| Formula | Symmetry | Case | observed | Method | Remark | Result |
|---|---|---|---|---|---|---|
| Mo2ZnC | R-3m | - | - | SevenNet-0 (machine-learned potential) | - | K0 178 GPa |
| Mg5SnSe4Te2 | Pmm2, No. 25 | - | - | PET-OMAD-S (machine-learned potential) | - | E_f -0.79 eV/atom |
| SeO | Ama2, No. 40 | - | - | sX-LDA | - | calculated direct band gap 0.987 eV |
| Ta2Al3 | Cmcm, No. 63 | P = 10 GPa | - | optB88-vdW | - | density of states within about 0.2 eV of the Fermi energy 0.545 states/eV per atom |
| CuBS2 | P21, No. 4 | - | CuBS2 (I-42d): band gap = 3.61 eV (powder, UV-Vis diffuse reflectance) | PBEsol+D3 | - | calculated direct band gap 1.200 eV |
| TaCu2 | Immm | - | - | WC | doubtful: it includes the strain energy of another functional's geometry | E_f 0.13 eV/atom |
| ScInGaAlSe6 | R3, No. 146 | - | - | DFT-r2SCAN | - | electron band mass 0.57 m_0 |
| ScMnPb | P4/nmm, No. 129 | - | - | DFT-PBEsol | without LO-TO splitting | top zone-centre optical mode 227 cm-1 |
| UPtSb | P63/mmc, No. 194 | - | - | MACE-MPA-0 (machine-learned potential) | - | K0 114 GPa |
| Sc3Ga2N5 | I-4m2, No. 119 | biaxial ε∥ = -1.2%, (001) plane | - | PET-MAD-S 1.6+D3(BJ) (machine-learned potential) | - | volume per atom 12.9 Å^3/atom |
| Pd7Au | Fm-3m | - | - | GFN1-xTB (tight binding) | without LO-TO splitting | top zone-centre optical mode 190 cm-1 |
| NbAu6Ag | C2/m, No. 12 | -3.6% uniaxial strain parallel to [001] | - | DFT-r2SCAN | - | volume per atom 17.4 Å^3/atom |
| PdCu2Si | P4/mmm | - | - | PET-OMat-S (machine-learned potential) | - | polycrystalline shear modulus in the Voigt-Reuss-Hill approximation 36.08 GPa; VRH-averaged elastic modulus E 100.4 GPa; ΔE relative to I4/mmm 14.46 meV atom⁻¹; Hill-averaged Poisson ratio 0.392 |
| LaBaO2Br | I4mm | - | - | DFT-PBEsol | without LO-TO splitting | top zone-centre optical mode 428 cm-1 |
| Cu2NiSn | P4/nmm, No. 129 | constrained to the Ag2NiSn lattice | - | DFT-HSE06 | doubtful: it relaxed to a cell whose proportions differ from the given one's by over 8% | calculated energy gap 0.00 eV |
| Ba2Pd6GaAs | R-3m, No. 166 | - | - | DFT-PBEsol | - | c33 114.7 GPa; c44 16.63 GPa; Hill-averaged Poisson ratio 0.385; longitudinal sound speed in the polycrystalline material 3.858 km/s; transverse wave speed cT in a polycrystalline solid 1.667 km/s; ΘD (elastic) 202.2 K |